[r2SCAN+U] AlCr12Rh7O48 (R3): cell volume per atom = 14.4 Å^3/atom
[r2SCAN] RbBaBiInO6 (F-43m): rms electron velocity at the Fermi level = 1.37 10⁵ m/s, a-axis plasma energy ħω_p = 1.28 eV, ħω_p,b = 1.28 eV, ħω_p,c = 1.28 eV
[r2SCAN] La6MgIn (P-6m2): heat of formation = -0.21 eV per atom
[r2SCAN] TcMn3Si4 (R3): orientationally averaged coefficient of linear thermal expansion α_L at 300 K from fully quasiharmonic r²SCAN calculations = 8.8 ×10⁻⁶ K⁻¹, fraction of the positive contribution to thermal expansion canceled by modes with negative Grüneisen parameters at 300 K (r2SCAN) = 0.00 %
[r2SCAN] Mg4Nb2O9 (P-3c1): bulk modulus = 160 GPa
[r2SCANh] LaAgO2 (R-3m): calculated smallest valence-to-conduction band separation at the same k-point = 3.82 eV, ρ_calc = 7.38 g cm⁻³
[r2SCAN] BaCdSiO4 (Ama2): net magnetization = 0.00 μB/atom
[HSE06] Gd3GaO6 (Cmc21): calculated smallest valence-to-conduction band separation at the same k-point = 5.43 eV
[HSE06] LiGaGe2N4 (I-4): calculated smallest valence-to-conduction band separation at the same k-point = 3.81 eV
[r2SCAN+rVV10] titanium(IV) oxide-II: calculated band gap = 3.06 eV [expt.: TiO2 (Pbcn): band gap = 3.18 eV (powder, nanostructure, valence-loss EELS and UV-VIS diffuse reflectance)]
[r2SCAN+rVV10] In3Br4 (Pm-3m): shear elastic modulus = 6 GPa, elastic modulus = 16 GPa
[r2SCAN+rVV10] NbSbF10 (P-1): net magnetization = 0.00 μB/atom
[Boltzmann equation in the hybrid HSE06] CaSi2B2O8 (P-3), temperature: 300: orientation-averaged phonon thermal conductivity at 300 K calculated with the HSE06 hybrid functional = 13.1 W m-1 K-1, lattice thermal conductivity along the least conductive direction at 300 K (BTE, HSE06) = 7.91 W m-1 K-1, ratio of largest to smallest principal lattice thermal conductivity at 300 K from the phonon Boltzmann equation at the HSE06 level = 1.99, mean frequency-normalised phonon linewidth at 300 K from HSE06 Boltzmann transport = 0.92 %, relative weight of the Wigner coherence term in κ_lat at 300 K (BTE with the HSE06 hybrid functional) = 2.44 %
[Boltzmann equation in r2SCAN+rVV10] Be4GeTe5 (P3m1), temperature: 300: average lattice thermal conductivity at 300 K from the Boltzmann transport equation with r2SCAN = 11.57 W m-1 K-1, minimum over directions of the lattice thermal conductivity (LTC) at 300 K using r²SCAN with a dispersion correction = 2.51 W m-1 K-1, maximum-to-minimum directional phonon thermal conductivity ratio at 300 K from vdW-corrected r²SCAN = 6.4, proportion of κ_L due to wave-like phonon tunnelling at 300 K (Boltzmann equation, r2SCAN) = 0.77 %
[r2SCAN+U] CuZnO2 (P-4m2): heat of formation = -1.13 eV per atom
[r2SCAN] HfTi4Ta4W (P4/m), spin polarization neglected: ρ_calc = 11.88 g cm⁻³, cohesive energy E_c = 6.39 eV per atom, total DOS at the Fermi energy = 1.47 per eV per atom